{"compound": "Al2Sn2S5", "space_group": "Pna21", "method": "r²SCAN", "refractive index for polarisation parallel to the a-axis": 2.548, "n (E ∥ b)": 2.574, "refractive index for polarisation parallel to the c-axis": 2.702}
{"compound": "TeS2", "space_group": "C2", "method": "r2SCAN and r2SCAN+rVV10", "index of refraction (polarization at polar angle 87° from z, azimuth 180° from x)": 2.530, "n (E ∥ b)": 2.944, "index of refraction (polarization at polar angle 3° from z, azimuth 0° from x)": 3.436}
{"compound": "Sr4SbAsO", "space_group": "I4mm", "method": "r²SCAN", "ordinary refractive index": 2.647, "refractive index for polarisation parallel to the c-axis": 2.582}
{"compound": "K2CaZr(C2O4)4·8H2O", "space_group": "I-4", "method": "r²SCAN", "ordinary refractive index": 1.551, "refractive index for polarisation parallel to the c-axis": 1.549}
{"compound": "CuYSeS", "space_group": "P3m1", "method": "r²SCAN", "ordinary refractive index": 2.865, "refractive index for polarisation parallel to the c-axis": 2.804}
{"compound": "Au2CaF12", "space_group": "C2", "method": "r²SCAN", "index of refraction (polarization at polar angle 67° from z, azimuth 0° from x)": 1.615, "n (E ∥ b)": 1.619, "index of refraction (polarization at polar angle 23° from z, azimuth 180° from x)": 1.629}
{"compound": "Ba3SrMo4O16", "space_group": "P1", "method": "r²SCAN", "index of refraction (polarization at polar angle 68° from z, azimuth 86° from x)": 1.840, "index of refraction (polarization at polar angle 86° from z, azimuth −6° from x)": 1.845, "index of refraction (polarization at polar angle 23° from z, azimuth −105° from x)": 1.845}
{"compound": "C4H12AgNS5", "space_group": "Cc", "method": "r2SCAN and r2SCAN+rVV10", "index of refraction (polarization at polar angle 66° from z, azimuth 0° from x)": 1.756, "n (E ∥ b)": 1.812, "index of refraction (polarization at polar angle 24° from z, azimuth 180° from x)": 2.028}
{"compound": "ε-gallium monotelluride", "method": "r2SCAN and r2SCAN+rVV10", "ordinary refractive index": 3.051, "refractive index for polarisation parallel to the c-axis": 2.654}
{"compound": "molybdic anhydride", "space_group": "Pc", "method": "r²SCAN", "index of refraction (polarization at polar angle 76° from z, azimuth 0° from x)": 1.945, "index of refraction (polarization at polar angle 14° from z, azimuth 180° from x)": 2.504, "n (E ∥ b)": 2.553, "measured": "MoO3 (Pnma): refractive index 2.3"}
{"compound": "NbLaCa2O6", "space_group": "R3", "method": "r²SCAN", "ordinary refractive index": 2.053, "refractive index for polarisation parallel to the c-axis": 2.001}
{"compound": "Zn2Al2S5", "space_group": "P21", "method": "r²SCAN", "index of refraction (polarization at polar angle 31° from z, azimuth 180° from x)": 2.192, "index of refraction (polarization at polar angle 59° from z, azimuth 0° from x)": 2.194, "n (E ∥ b)": 2.212}
{"compound": "Hf3GeO8", "space_group": "I-42m", "method": "r²SCAN", "ordinary refractive index": 2.152, "refractive index for polarisation parallel to the c-axis": 2.074}
{"compound": "ZnCu2SiTe2Se2", "space_group": "C2", "method": "r²SCAN", "refractive index for polarisation parallel to the c-axis": 3.068, "n (E ∥ b)": 3.088, "index of refraction (polarization at polar angle 65° from z, azimuth 0° from x)": 3.215}
{"compound": "β-gallium sesquiselenide", "method": "r²SCAN", "n (E ∥ b)": 2.605, "index of refraction (polarization at polar angle 66° from z, azimuth 0° from x)": 2.611, "index of refraction (polarization at polar angle 24° from z, azimuth 180° from x)": 2.686, "measured": "Ga2Se3 (F-43m): refractive index 2.7 (Wemple-DiDomenico fit to the index from reflectance below the gap)"}
{"compound": "CuBi2AgO2S2", "space_group": "P-4m2", "method": "r²SCAN", "ordinary refractive index": 3.233, "refractive index for polarisation parallel to the c-axis": 3.068}